Computed values

Compound	Symmetry	System	Theory	Remark	Result	lab value
L12 FePd$_{3}$	-	-	DFT (PBEsol)	-	density of electronic states g(E) within roughly 0.2 eV on either side of the Fermi level 0.818 states/eV per atom; mean Fermi speed 3.125 10⁵ m/s; spin polarization around the Fermi energy -43.05 %; highest spin magnetic moment among all atomic sites 3.372 μB	ordered moment = 2.86 μB (for Fe, ordered alloy, neutron diffraction)
PbScAsI$_{2}$	P$\bar{6}$m2, no. 187	-	optB88-vdW	-	computed E$_{gap}$ 0.76 eV	-
VScSi$_{2}$	Pmma, no. 51	at a pressure of 5 GPa	DFT (PBE)	-	longest V–neighbour distance in the first coordination sphere 2.588 Å; volume change -3.919 %	-
LaSb$_{2}$FeO$_{6}$	R3, no. 146	-	DFT (PBE)	-	magnetization M 0.50 μB per atom	-
AlGa$_{2}$N$_{2}$As	P3m1, no. 156	uniaxial strain ε = +3.6% along [11$\bar{2}$0]	DFT (LDA)	-	density of electronic states g(E) within roughly 0.2 eV on either side of the Fermi level 0.146 states/eV per atom	-
Cr$_{4}$FeMnS$_{8}$	F$\bar{4}$3m, no. 216	-	DFT (PBEsol)	not the ground state	magnetization M 1.45 μB per atom	-
BaZrS2	R-3m	-	DFT (PBE)	-	density of electronic states g(E) within roughly 0.2 eV on either side of the Fermi level 0.514 states/eV per atom; mean Fermi speed 3.905 10⁵ m/s	-
Co7Cu	C2/m	-	WC	-	magnetization M 1.41 μB per atom	-
MnFePtPd	Pmmm	-	WC	not the ground state	density of electronic states g(E) within roughly 0.2 eV on either side of the Fermi level 1.057 states/eV per atom; spin polarization around the Fermi energy -56.31 %; highest spin magnetic moment among all atomic sites 3.633 μB	-
Hf2SnGeO8	Immm	-0.8% biaxial strain in the (001) plane	DFT (PBE)	-	mean atomic volume 11.9 Å3/atom	-
Bi$_{4}$AsO$_{4}$Br	C2/m, no. 12	-	DFT (PBE)	-	formation enthalpy -0.85 eV per atom	-
ZnCd$_{2}$S$_{2}$Se	Imm2, no. 44	-2.4% (010) biaxial strain, out-of-plane dimension fixed	DFT (PBE)	without LO-TO splitting	maximum zone-center phonon frequency (no LO-TO splitting) 298 cm⁻¹	-
ordered NiGe$_{0.5}$Si$_{0.5}$	P2$_{1}$/m, no. 11	-	PET-OMat-S (machine-learned potential)	-	formation enthalpy -0.38 eV per atom	-
WTiCu$_{2}$O$_{6}$	R3, no. 146	at a pressure of 6 GPa	DFT (PBEsol)	-	computed minimum direct energy gap 1.052 eV	-
ordered Zr$_{0.8}$Ti$_{0.2}$O$_{2}$	Immm, no. 71	-	SevenNet-l3i5 (machine-learned potential)	-	formation enthalpy -3.16 eV per atom	-
B-ditantalum pentoxide	-	+1.5% biaxial strain parallel to (010)	DFT (PBEsol)	-	orientationally averaged effective hole mass (harmonic average) 2.731 m₀; energy relative to the unstrained structure 3.959 meV per atom; average in-plane stress (σ$_{xx}$ + σ$_{yy}$)/2 (tensile > 0) 3.949 GPa	-
ordered PbS$_{0.5}$Se$_{0.5}$	P$\bar{4}$m2, no. 115	-	AM05	-	computed E$_{gap}$ 0.52 eV	PbS0.5Se0.5 (alloy, Fm-3m): band gap = 0.33 eV (300 K)
Al$_{2}$PtRh	P4/mmm, no. 123	-1.5% biaxial strain parallel to (001)	PET-MAD-S 1.6 (machine-learned potential)	-	energy relative to the unstrained structure 3.042 meV per atom; average in-plane stress (σ$_{xx}$ + σ$_{yy}$)/2 (tensile > 0) -1.659 GPa	-
InGa2Al3As6	Cm	-	HSE06@PBE	-	computed minimum direct energy gap 1.383 eV	-
Se	Pm-3m	-	DFT (PBE)	-	mean atomic volume 22.6 Å3/atom	Se (P21/c): volume = 29.25 Å³/atom (150 K, diffraction)
CdBr2	-	sheet	DFT (r2SCAN)	-	ionisation energy 7.64 eV	-
Ga2AlAs3	Imm2	+1% uniaxial strain along [010]	DFT (PBEsol)	-	a 4.027 Å; unit-cell parameter b 12.19 Å; c-axis lattice parameter 5.654 Å; mass per unit volume 4.682 g cm⁻³; mean nearest-neighbour distance 2.464 Å; minimum first-shell distance around As 2.459 Å	-
LiScTa	P63/mmc	-	PET-OMat-S (machine-learned potential)	-	bulk modulus B 68 GPa	-
VMg$_{2}$F$_{8}$	I$\bar{4}$2m, no. 121	-	PBE+U	-	a 4.733 Å; c-axis lattice parameter 10.49 Å	-
ordered In$_{0.125}$Ga$_{0.625}$Al$_{0.25}$Sb	Cm, no. 8	-	rSCAN	doubtful: it includes the strain energy of another functional's geometry	formation enthalpy -0.22 eV per atom	-
CsBiO2	P4mm	-	MACE-MPA-0 (machine-learned potential)	-	formation enthalpy -1.24 eV per atom	-
ZnMn	Pm$\bar{3}$m, no. 221	+2% biaxial strain parallel to (110)	WC	-	density of electronic states g(E) within roughly 0.2 eV on either side of the Fermi level 0.514 states/eV per atom; mean Fermi speed 3.012 10⁵ m/s; spin polarization around the Fermi energy -17.24 %; highest spin magnetic moment among all atomic sites 2.974 μB; energy relative to the unstrained structure 8.157 meV per atom; average in-plane stress (σ$_{xx}$ + σ$_{yy}$)/2 (tensile > 0) 5.050 GPa	unstrained Mn0.50Zn0.50 (alloy, β1, CsCl type, Pm-3m): ordered moment = 3.4 μB (for Mn, canted, total Mn moment, neutron diffraction)
PdNi$_{3}$Mn$_{4}$	Im$\bar{3}$m, no. 229	+1% biaxial strain parallel to (111)	DFT (LDA)	-	computed E$_{gap}$ 0.00 eV	-
hexagonal cadmium monosulfide	-	-	PET-MAD-S 1.6 (machine-learned potential)	-	Voigt–Reuss–Hill shear modulus 14.89 GPa; Young's modulus (Voigt–Reuss–Hill average) 41.32 GPa; single-crystal elastic constant C11 83.55 GPa; single-crystal elastic constant C12 54.67 GPa; single-crystal elastic constant C13 46.12 GPa; single-crystal elastic constant C33 90.25 GPa	shear modulus = 15 GPa (hexagonal, polycrystal, 293 K), Young's modulus = 42 GPa (hexagonal, polycrystal, 293 K), C11 = 90.7 GPa, C12 = 52.12 GPa (hexagonal, single crystal), C13 = 46.2 GPa (hexagonal, single crystal, constant electric field), C33 = 93.8 GPa (hexagonal, class 6mm)
Sn2Si3	Cm	-	DFT (r2SCAN)	doubtful: it includes the strain energy of another functional's geometry	formation enthalpy 0.13 eV per atom	-
MoTa$_{3}$S$_{7}$Se	P3m1, no. 156	-	PBE+D3(BJ)	-	mean atomic volume 18.8 Å3/atom	-
h-BN	P63/mmc	-0.75% uniaxial strain along [1-100]	rVV10	-	energy relative to the unstrained structure 1.348 meV per atom; axial stress under uniaxial loading (tensile positive) -6.220 GPa	-